We ran HSE06+D3 on HgCl$_{2}$ (Fm-3m) (remark: doubtful: two programs disagree under rev-vdW-DF2) and found that its ΔE (vs. Pnma phase) is 280.8 meV per atom.
We ran TASK on BSb (P42/mnm) (+2.4% shear strain between [110] and [001]) and found that its electron effective mass m* is 0.36 m0.
When NbTi$_{3}$CN$_{2}$ (Imm2) is calculated with PET-OMat-S (machine-learned potential), the B$_{0}$ is 222 GPa.
When C$_{2}$H$_{12}$B$_{2}$N$_{2}$ (P2$_{1}$/c) is calculated with DFT-LDA (remark: doubtful), the electron effective mass m* is 1.28 m0.
When CrCl6 (P-31m) is calculated with mTASK, the average DOS within approximately ±0.2 eV of the Fermi level is 0.739 states/eV per atom and the largest local magnetic moment (spin contribution) is 2.789 μ_B.
We ran PBE+U on V$_{2}$CaCs$_{2}$O$_{7}$ (I4/mmm) and found that its net spin moment is 0.00 μ_B/atom.
When Mn$_{2}$GeCl$_{6}$ (C2/m) (two-up, two-down spin sequence) is calculated with r2SCAN+rVV10, the net spin moment is 0.00 μ_B/atom.
We ran SCAN on NiIrCoSi$_{6}$ (P3m1) (remark: doubtful: it includes the strain energy of another functional's geometry) and found that its formation enthalpy is -0.47 eV per atom.
In the lab, unstrained SiC (α, hexagonal, P63mc) shows a hole mass of 1 m_e. We ran GGA-PBEsol on 21R-SiC (R3m) (+6.75% shear strain between [1-100] and [0001]) and found that its directionally averaged hole effective mass (harmonic mean) is 0.568 m0, its elastic strain energy is 23.61 meV per atom and its shear stress component is 10.78 GPa.
When CoRh$_{5}$ (P-3m1) (biaxial ε$_{∥}$ = +1%, (0001) plane) is calculated with rVV10, the computed band gap E$_{g}$ is 0.00 eV.
We ran PET-OMat-S (machine-learned potential) on Sn$_{4}$ZnFe$_{2}$ (R-3m) (remark: not the ground state; without LO-TO splitting) and found that its top zone-centre optical mode is 225 cm⁻¹.
When AuTa$_{4}$C$_{2}$As (P-6m2) (biaxial ε$_{∥}$ = +1.6%, (0001) plane) is calculated with GGA-PBEsol, the V/N is 14.6 Å³ per atom.
Experimentally, unstrained SiO2 (quartz, P3121) has a refractive index of 1.5442 (at 589 nm, 293 K). Experimentally, unstrained SiO2 (α-quartz, P3121) has an exciton binding energy of 0.6 eV (single crystal, approximate, absorption edge minus first exciton peak). When SiO$_{2}$ (P2$_{1}$2$_{1}$2$_{1}$) (biaxial ε$_{∥}$ = +1%, (001) plane) is calculated with HSE06+BSE, the binding energy of the lowest Q = 0 exciton is 1.317 eV and the RI at 589 nm (incl. excitons) is 1.542.
When InAs$_{4}$Al$_{2}$N$_{7}$ (R3m) is calculated with PET-OMAD-S (machine-learned potential), the V/N is 14.6 Å³ per atom.
We ran SCAN on TaSn3SSe7 (P3m1) (+1% biaxial strain in the (0001) plane) and found that its average DOS within approximately ±0.4 eV of the Fermi level is 0.216 states/eV per atom.
When Ca2NiAu3Ga4 (P-4m2) (+3.6% biaxial strain in the (100) plane, other dimensions held) is calculated with DFT-LDA, the average DOS within approximately ±0.2 eV of the Fermi level is 0.496 states/eV per atom.
We ran vdW-DF3-opt1 on NaCu2VTe4 (P-42m) and found that its electron effective mass m* is 1.95 m0.
We ran HSE on AuCrS2 (P2/c) (remark: not the ground state) and found that its electron effective mass m* is 0.31 m0.
We ran GGA-PBEsol on SnGa$_{3}$Cu$_{2}$Sc$_{6}$ (I4mm) and found that its V/N is 18.3 Å³ per atom.
In experiments on AuCl3 (P21/c), the formation enthalpy is -115.06 kJ/mol (298 K). When AuCl3 (P21/c) is calculated with r2SCAN+D3(BJ) (remark: doubtful: it includes the strain energy of another functional's geometry), the formation enthalpy is -0.41 eV per atom.
Experimentally, NiFe (alloy, Fm-3m) has an ordered moment of 2.6 μB (for Fe, neutron diffuse scattering). We ran HSE on tetrataenite (NiFe) and found that its average DOS within approximately ±0.2 eV of the Fermi level is 0.377 states/eV per atom, its electron spin polarization in an energy window around E$_{F}$ is -49.34 % and its largest local magnetic moment (spin contribution) is 3.043 μ_B.
When AgCuBa$_{2}$Sb$_{2}$ (P-6m2) (+2% uniaxial strain parallel to [11-20]) is calculated with N12, the elastic strain energy is 2.602 meV per atom and the tension-positive uniaxial stress is 1.503 GPa.
When CuRhF6 (R-3) is calculated with BEEF-vdW, the largest local magnetic moment (spin contribution) is 0.823 μ_B.
We ran DFT-LDA on GaAlSn$_{6}$N$_{2}$ (Amm2) (remark: doubtful: it includes the strain energy of another functional's geometry) and found that its formation enthalpy is 0.16 eV per atom.
We ran HSE06+D3 on C$_{16}$H$_{10}$HgN$_{4}$O$_{2}$ (P-1) and found that its computed smallest direct gap is 2.924 eV and its directionally averaged hole effective mass (harmonic mean) is 1.849 m0.
We ran r2SCAN+D3(BJ)-ATM on C$_{9}$H$_{5}$F$_{3}$MoO$_{3}$ (P1) (under an applied pressure of 2 GPa) (remark: doubtful) and found that its directionally averaged hole effective mass (harmonic mean) is 7.846 m0.
We ran r²SCAN on U4ReOsAl6 (P-3m1) (+3% uniaxial strain along [0001]) (remark: doubtful) and found that its V/N is 19.1 Å³ per atom.
When GaFe$_{4}$Hf$_{5}$ (P4/mmm) is calculated with GGA-PBEsol, the V/N is 15.4 Å³ per atom.
As measured, TaYO4 (P2/c) has an optical gap of 5.1 eV (at an unstated temperature, from absorption and luminescence, on a powder). When M'-TaYO$_{4}$ (P2/c) is calculated with MGGAC, the computed band gap E$_{g}$ is 4.80 eV.
When Hf11Ru (Immm) (-1.2% biaxial strain in the (010) plane) is calculated with r²SCAN, the average DOS within approximately ±0.4 eV of the Fermi level is 0.963 states/eV per atom, the elastic strain energy is 2.078 meV per atom and the mean in-plane stress σ$_{∥}$ (positive = tensile) is -1.284 GPa.
When Bi$_{2}$Sc$_{2}$Rb$_{2}$S (I4/mmm) is calculated with rVV10 (remark: without LO-TO splitting), the top zone-centre optical mode is 375 cm⁻¹.
We ran GGA-PBEsol on InBa (I4/mmm) and found that its crystal density is 5.936 g/cm^3, its ⟨d$_{NN}$⟩ is 3.322 Å, its lattice parameter a is 7.871 Å, its unit cell dimension c is 9.109 Å and its minimum distance from In to any other atom is 3.104 Å.